{"compound": "IrBiSe", "space_group": "P213", "system": "(001) surface, 12.6 Å film", "method": "HSE06", "average nearest-neighbor distance [angstrom]": 2.527, "slab thickness between the outermost nuclei [angstrom]": 11.19, "minimum interatomic distance [angstrom]": 2.363}
{"compound": "In4Ga4As5Sb3", "space_group": "Amm2", "method": "MACE-MPA-0 (machine-learned potential)", "bulk modulus B [GPa]": 49}
{"compound": "ordered W0.5Mo0.5Se2", "space_group": "R3m, No. 160", "system": "Se_{Mo}⁰, 24-atom supercell", "method": "LDA", "remark": "doubtful: the moment doesn't fit the electron count, so bands are partly filled on this k-mesh", "computed widest DOS gap near the Fermi level EF [eV]": 0.376, "computed energy separation between the highest filled and lowest empty states [eV]": 0.000, "observed": "W0.5Mo0.5Se2 (monolayer, P63/mmc): optical gap 1.57 eV (monolayer, 300 K, photoluminescence)"}
{"compound": "ScNi2Ga", "space_group": "Fm-3m", "system": "Hf substituting for Sc, 1 in 8", "method": "HSE06", "D(E) averaged from about 0.4 eV below to about 0.4 eV above EF [states/eV per atom]": 0.453}
{"compound": "Pd3S8", "space_group": "R-3, No. 148", "system": "H_{i}⁰, S-rich environment, 33 atoms per supercell", "method": "AM05", "remark": "doubtful: it includes the strain energy of another functional's geometry", "formation enthalpy [eV]": 0.19}
{"compound": "RbSb2Se4", "space_group": "P-1, No. 2", "system": "As_{Se} (site 3 of 4), 1 of 24 replaced", "method": "HSE06", "computed widest DOS gap near the Fermi level EF [eV]": 1.565, "computed energy separation between the highest filled and lowest empty states [eV]": 0.000}
{"compound": "Cd3S2Te", "space_group": "Fdd2, No. 43", "system": "(010) face, t_film = 12.8 Å", "method": "HSE06", "surface energy σ [J m⁻²]": 0.27}
{"compound": "chalcopyrite zinc silicon arsenide", "system": "Br-on-As substitution, 1 in every 16 substituted", "method": "HSE06", "remark": "doubtful: it includes the strain energy of another functional's geometry", "energy of substitution [eV]": 1.77}
{"compound": "In6ReO12", "space_group": "R-3", "system": "neutral O interstitial, 38-atom cell", "method": "r2SCAN+rVV10", "total spin magnetic moment of the cell [Bohr magnetons]": 0.000, "largest atomic spin magnetic moment [Bohr magnetons]": 0.000}
{"compound": "YPo", "space_group": "Fm-3m, No. 225", "system": "(001) face, t_film = 9.4 Å", "method": "TM", "remark": "doubtful: it includes the strain energy of another functional's geometry", "surface energy σ [J m⁻²]": 0.44}
{"compound": "TiFePt2", "space_group": "P4/mmm, No. 123", "system": "V_{Pt}⁰, 32-atom supercell", "method": "r2SCAN", "remark": "doubtful", "D(E) averaged from about 0.4 eV below to about 0.4 eV above EF [states/eV per atom]": 0.470, "degree of spin polarisation around EF [%]": -62.53, "total spin magnetic moment of the cell [Bohr magnetons]": 15.09, "largest atomic spin magnetic moment [Bohr magnetons]": 2.877}
{"compound": "MoTe2", "space_group": "P-6m2, No. 187", "system": "freestanding sheet, thickness of 2 layers", "method": "HISS+SOC", "computed smallest valence-to-conduction band gap at the same k-point [eV]": 1.211, "harmonic average of the effective mass of holes over crystal directions [m0]": 0.416, "observed": "MoTe2 (P63/mmc): smallest direct gap 1.06 eV (roughly, as the A exciton's energy, at an unstated temperature, by spectroscopic ellipsometry, on exfoliated multilayer flakes)"}
{"compound": "HfZr3Au2", "space_group": "P4mm", "system": "(110) surface, 9.2 Å film", "method": "LDA", "remark": "doubtful: it includes the strain energy of another functional's geometry", "surface energy σ [J m⁻²]": 2.14}
{"compound": "Hf2NbSe2Te4", "space_group": "P3m1, No. 156", "system": "V_{Te}⁰ (site 4 of 4), 36-atom supercell", "method": "HSE06+D3(BJ)", "D(E) averaged from about 0.4 eV below to about 0.4 eV above EF [states/eV per atom]": 0.344}
{"compound": "AuAlSeS", "space_group": "Cm, No. 8", "method": "PBEsol+D3(BJ)", "average electron effective mass [m0]": 0.21}
{"compound": "double perovskite Ba2FeWO6", "space_group": "Fm-3m, No. 225", "system": "Au_{Fe}, 1 of 4 replaced", "method": "PBEsol+DMFT", "highest long-lived on-site d-electron moment in the paramagnetic (PM) phase [Bohr magnetons]": 3.836, "max. instantaneous d moment [Bohr magnetons]": 3.864}
{"compound": "WAlSe4", "space_group": "C2/m, No. 12", "method": "PET-OMat-S+D3(BJ) (machine-learned potential)", "average volume per atom [Å³/atom]": 20.6}
{"compound": "rock-salt CrN", "space_group": "Fm-3m", "system": "Hf substituting for Cr, 6.25% Hf", "method": "PBEsol", "remark": "not the ground state", "a [angstrom]": 4.099, "average of the 6 shortest interatomic distances from the doping site [angstrom]": 2.128, "lattice volume change on a per-atom basis [%]": 3.484}
{"compound": "InCrO3", "space_group": "R-3, No. 148", "system": "(0001) face, t_film = 9.4 Å", "method": "r2SCAN", "surface energy σ [J m⁻²]": 1.26}
{"compound": "Ba2HFBr2", "space_group": "P-4m2", "system": "Cl substituting for Br, 1 in 8", "method": "PBEsol", "computed widest DOS gap near the Fermi level EF [eV]": 3.631, "computed energy separation between the highest filled and lowest empty states [eV]": 3.631}
{"compound": "Mg2Pd3Zn4", "space_group": "C2/m, No. 12", "system": "(010) face, t_film = 7.8 Å", "method": "HSE06", "D(E) averaged from about 0.2 eV below to about 0.2 eV above EF [states/eV per atom]": 0.231}
{"compound": "CaBiO2I", "space_group": "Cmcm, No. 63", "system": "(110) face, t_film = 15.7 Å", "method": "r2SCAN", "conduction band minimum below the vacuum level [eV]": 2.10}
{"compound": "Ga8PAs7", "space_group": "Fmm2", "system": "neutral Ga-on-As antisite (site 2 of 3), 32-atom cell, from the pure elements", "method": "r2SCAN", "remark": "doubtful: the k-mesh, or the interpolation on it, may be too coarse", "formation enthalpy [eV]": 2.15}
{"compound": "AuAg2Sn", "space_group": "I-4m2, No. 119", "system": "(100) face, t_film = 4.3 Å", "method": "HSE06", "remark": "doubtful", "D(E) averaged from about 0.2 eV below to about 0.2 eV above EF [states/eV per atom]": 0.289}